MgGd6Si2S14 [P3] by r2SCAN -> mean atomic volume 21.3 Å3/atom
Dy3FeGaS7 [P63] by r2SCAN -> mean atomic volume 20.5 Å3/atom; vs measured: volume = 20.30 Å³/atom (293 K, diffraction)
PaCoAcO5 [C2/c] by r²SCAN+U -> mean atomic volume 16.0 Å3/atom
Pt9NbMg2 [P4/mmm] by r2SCAN -> mean atomic volume 15.3 Å3/atom
AmCe2O6 [P-3m1] by r2SCAN -> mean atomic volume 13.3 Å3/atom
AlMo2V [P42/mmc] by r2SCAN -> mean atomic volume 14.7 Å3/atom
SrCs3As2O6 [P-3m1] by r2SCAN -> mean atomic volume 22.4 Å3/atom
barium oxide (BaO) [P63/mmc] by r2SCAN -> mean atomic volume 21.0 Å3/atom
MnRh6SiAs3 [P-6m2] by r2SCAN -> mean atomic volume 14.7 Å3/atom
KNa2PO2S2 [C2] by r2SCAN -> mean atomic volume 19.6 Å3/atom
magnesium niobate (MgNb2O6) [P21/c] by r2SCAN -> mean atomic volume 12.0 Å3/atom; vs measured: MgNb2O6 (Pbcn): volume = 11.31 Å³/atom (diffraction)
platinum digermanide (PtGe2) [P-1] by r2SCAN -> mean atomic volume 17.9 Å3/atom; vs measured: PtGe2 (Pnnm): volume = 17.39 Å³/atom (diffraction)
Ru4Y3Si12 [Cmce] by r2SCAN -> mean atomic volume 16.0 Å3/atom
Ta2SrRaO7 [Immm] by r2SCAN -> mean atomic volume 14.8 Å3/atom
AmCuBa2O6 [I4/mmm] by r2SCAN -> mean atomic volume 14.4 Å3/atom
CdCuRbF6 [Imma] by r2SCAN -> mean atomic volume 15.1 Å3/atom
CoAgSe4 [P2/m] by r2SCAN -> mean atomic volume 20.7 Å3/atom
RaHAt [P4/nmm] by r²SCAN+rVV10 -> mean atomic volume 32.3 Å3/atom
CrDyB4 [Pbam] by r2SCAN -> mean atomic volume 9.8 Å3/atom
Al3Sr4Si [Pmm2] by r2SCAN -> mean atomic volume 32.1 Å3/atom
Fr4HBr3 [Cmmm] by r²SCAN+rVV10 -> mean atomic volume 46.6 Å3/atom
CoMgGe [P4/nmm] by r2SCAN -> mean atomic volume 15.2 Å3/atom
NpTl4Se4 [C2/m] by r²SCAN+rVV10 -> mean atomic volume 30.2 Å3/atom
InSc4Se6 [Cmcm] by r2SCAN -> mean atomic volume 23.5 Å3/atom